DFT results

cubic CoSe2
functional: revTPSS
heat of formation: -0.30 eV per atom
experiment: formation enthalpy = -92.5 kJ/mol (298.15 K, from cell measurements at 343 to 431 K, electrochemical cell)

Th3P4-type Hf3N4
functional: HSE06+D3
bulk elastic modulus: 267 GPa
experiment: bulk modulus = 227 GPa (cubic (c-Hf3N4))

WCl6 (No. 148)
functional: PBE0
calculated band gap Eg: 3.70 eV

BeAlSiO4(OH) (No. 14)
functional: revPBE
volume: 9.1 Å^3/atom
experiment: volume = 8.67 Å³/atom (diffraction)

rock-salt KBr (No. 225)
functional: BEEF-vdW
polycrystalline shear modulus G: 8.07 GPa
polycrystalline Young's modulus E: 20.3 GPa
ν (polycrystalline): 0.259
elastic stiffness coefficient c11: 32.9 GPa
elastic stiffness coefficient c12: 4.6 GPa
elastic stiffness coefficient c13: 4.6 GPa
experiment: shear modulus = 7.2 GPa (rocksalt), Young's modulus = 27 GPa, Poisson's ratio = 0.272 (rock salt, 293 K, Hill average of single-crystal constants, resonance), C11 = 35 GPa (NaCl type, single crystal), C12 = 5.6 GPa (single crystal, 298 K, adiabatic)

celestine (SrSO4) (No. 62)
functional: DFT (PBEsol)
heat of formation: -2.33 eV per atom
experiment: formation enthalpy = -1444.7 kJ/mol, or -2.4956 eV/atom (298 K)

TbMnO3 (No. 62)
functional: revPBE
ε∞: 7.25
experiment: electronic permittivity = 5.5 (orthorhombic perovskite, single crystal, along b, fit to infrared reflectivity)

Cr2GaC (No. 194)
functional: vdW-DF-cx
m_spin(Cr): 0.43 μ_B

Th2S3 (No. 62)
functional: HSE06 hybrid DFT
heat of formation: -2.17 eV per atom
experiment: formation enthalpy = -258.6 kcal/mol, or -2.243 eV/atom (298 K, solution calorimetry)

Pb7O4(BO3)Br3 (No. 15), based on the r2SCAN crystal structure
functional: G0W0 from r2SCAN, plus r2SCAN's shift by spin-orbit coupling
calculated Eg (direct): 3.19 eV

Nb2AlC MAX phase
functional: LAK
longitudinal velocity of sound: 7.34 km/s
transverse sound velocity: 4.34 km/s
Debye temperature TD: 581 K
experiment: longitudinal speed of sound = 7165 m/s (211 MAX phase), transverse speed of sound = 4306 m/s, or 4.306 km/s (211 MAX phase), Debye temperature = 540 K (polycrystal, calorimetric, low-temperature heat capacity)

B20 MnSi (P213)
functional: r2SCANh
m_spin(Mn): 2.60 μ_B
experiment: ordered moment = 0.4 μB (for Mn, roughly, in the limit of 0 K)